MgAlGaO4 (Imma); DFT-PBEsol; static dielectric constant ε0 9
ordered Sn0.125Si0.875C (P3m1), -1% uniaxial strain parallel to [0001]; DFT-PBEsol; static dielectric constant ε0 11
rhombohedral lanthanum aluminum oxide, +2.4% strain along [1-100], no Poisson relaxation; DFT (LDA); static dielectric constant ε0 27; vs measured: unstrained LaAlO3 (perovskite, R-3c): static permittivity 23.4 (at microwave frequency)
hafnium germanate (Cmmm); DFT-PBE; static dielectric constant ε0 22
Ti3Si3N8 (P-6); DFT-PBE; static dielectric constant ε0 12
wurtzite BeSe (P63mc); DFT-PBEsol; static dielectric constant ε0 8
lutetium tantalate (I4_1/amd); DFT-PBEsol; static dielectric constant ε0 16; vs measured: LuTaO4 (M'-type fergusonite, P2/a, P2/c): static permittivity 16.2 (ceramic, 300 K, infrared reflectivity fit)
antifluorite disodium sulfide; DFT-PBE; static dielectric constant ε0 7; vs measured: static permittivity 5